DFT results

compound & symmetry & functional & calculated band gap [eV] & experiment \\
\hline
Hf$_{4}$NiPt & P4/nbm, tetragonal & PBE & 0.00 & - \\
Bi$_{3}$O$_{4}$Cl & P4/mmm, tetragonal & HSE06 & 1.96 & Bi3O4Cl (C2/c): optical gap 2.79 eV (at an unstated temperature, on a powder) \\
Fe$_{4}$BP & P4/mcc, tetragonal & r2SCAN & 0.00 & - \\
C$_{2}$NCl$_{3}$ & P2$_{1}$/m, monoclinic & r2SCAN+D4 & 4.60 & - \\